crystal, space group, case, expt., theory, remark, result
SnGa5La3O14, #143, -, SnGa5La3O14 (P321): volume 13.19 Å³/atom (diffraction), r²SCAN, -, mean atomic volume 13.3 Å³ per atom
Ti2ZnMgO6, #146, -, -, Boltzmann equation in the hybrid HSE06, -, "coherence fraction κC/κL at room temperature (HSE06, BTE) 9.93 %; ratio of the largest to the smallest principal lattice thermal conductivity at room temperature calculated with the HSE06 hybrid functional 1.17; lowest principal lattice thermal conductivity κ_lat at room temperature with the HSE06 hybrid functional 5.29 W/m-K; HSE06 average phonon linewidth-to-frequency ratio at room temperature 2.8 %; average lattice thermal conductivity at room temperature from the Boltzmann transport equation (HSE06) 5.87 W/m-K"
CuNiCoGe2, #51, -, -, r²SCAN, -, mean atomic volume 12.7 Å³ per atom
K2ZnTe2, Ibam, (120) surface, -, r2SCAN+rVV10, -, γ_surf 0.30 J/m2
AlPd4Ni, #65, -, -, r²SCAN, -, mean atomic volume 13.9 Å³ per atom
Hf2Ba3O7, #139, -, -, r2SCANh, -, high-frequency dielectric constant 4.00; frequency of the lowest Γ-point optical mode 65 cm⁻¹; max. Gamma-point phonon frequency (incl. LO/TO splitting) 694 cm⁻¹
B2 nickel monoaluminide, -, -, -, r²SCAN, -, net magnetization 0.00 μB/atom
Sr2In2SeS4, P-3m1, -, -, HSE06+D3, -, formation energy per atom -1.40 eV atom⁻¹
FeZrSi, #62, -, -, r²SCAN, -, shear modulus of elasticity 98 GPa; Young's modulus E 241 GPa
Ga3AgAs2Se2, #115, -, -, Boltzmann equation in r2SCAN+rVV10, -, "relative coherence contribution to the lattice thermal conductivity at room temperature (BTE, r2SCAN) 5.74 %; ratio of κL in the most conductive direction to that in the least conductive at room temperature (Boltzmann transport, r²SCAN) 3.51; 300 K lattice thermal conductivity (LTC) in the lowest-κ direction from r2SCAN Boltzmann transport calculations 0.80 W/m-K; average frequency-normalised phonon linewidth at room temperature (Boltzmann transport, r2SCAN) 3.10 %; BTE-calculated mean phonon thermal conductivity κph at room temperature using the r²SCAN functional 2.14 W/m-K; average lattice thermal conductivity at room temperature for a grain size of 20 nm (r2SCAN+rVV10) 1.348 W/m-K"
Hf4ScN4, #87, -, -, "the Boltzmann equation for a metal (on r2SCAN's electron-phonon coupling, with PBEsol's spin-orbit correction)", -, "conduction-electron mean free path at room temperature calculated with r2SCAN plus any correction for spin-orbit interaction 5.6 nm; r2SCAN electron-phonon resistivity at room temperature, SOC-corrected where applicable 33.50 μΩ cm; 300 K resistivity of 8-nm-wide square nanowires from r2SCAN, corrected for spin-orbit interaction where applicable 40.9 μΩ cm; Drude momentum relaxation time of electrons at room temperature in r2SCAN, with any spin-orbit coupling correction included 8.8 fs; ρ_max/ρ_min over directions (r2SCAN, SOC-corrected where applicable) 1.43; electrical resistivity due to phonon scattering at room temperature in the direction of highest conductivity (r²SCAN plus any spin-orbit coupling correction) 26.78 μΩ cm"
In2Sc2Se, #166, "wavelength: 633, thickness: 10", -, PBEsol, -, redness minus yellowness (a* − b*) 3.0
USe2Br2, #2, -, -, r2SCAN+rVV10, -, mass per unit volume 5.93 g cm⁻³; energy relative to competing phases -23 meV per atom; cohesive energy 4.19 eV atom⁻¹
wurtzite-derived magnesium germanium nitride, -, -, -, r²SCAN, -, r2SCAN-calculated ε_inf 4.63
Ba4ZrO6, R-3c, -, -, HSE06, -, computed direct band gap 4.58 eV
OsLa2NaO6, #14, -, -, r²SCAN, -, formation energy per atom -2.65 eV atom⁻¹
CaO, F-43m, -, CaO (Fm-3m): refractive index 1.837 (at 600 nm), "HSE06, of the electrons alone, at long wavelengths", -, linear birefringence 0.000; RI 1.702
InSb3S6, #160, -, -, HSE06, -, computed direct band gap 0.98 eV
InBiTe, #164, -, -, r2SCAN+rVV10, -, formation energy per atom -0.27 eV atom⁻¹
BaLaBi, I4/mmm, -, -, r2SCAN+rVV10, the magnetic order is undecided, largest site-resolved magnetic moment 0.41 μ_B; saturation magnetization 0.08 T; unsigned degree of spin polarisation at EF 45 %; energy change from FM to the most stable non-FM ordering 2 meV per magnetic atom
Mo2O3, R-3c, -, -, Boltzmann equation in r2SCAN+U, without scattering by spins, "κ_lat anisotropy ratio (max/min) at room temperature from BTE calculations using r2SCAN with a Hubbard U correction 1.66; κ_lat along the lowest-conductivity axis (T = 300 K, BTE, r²SCAN+U) 23.68 W/m-K; isotropically averaged lattice contribution to the thermal conductivity at room temperature (DFT+U, r2SCAN functional) 28.9 W/m-K"
Ca2Cu3Ga6, R-3c, -, -, r2SCAN-L, -, mass per unit volume 5.98 g cm⁻³
Zr2Mg3O7, #63, (001) facet, -, r²SCAN, -, VBM depth below vacuum 6.02 eV
Y5AuTe4, I4/m, (110) surface, -, r2SCAN+rVV10, -, work function 3.29 eV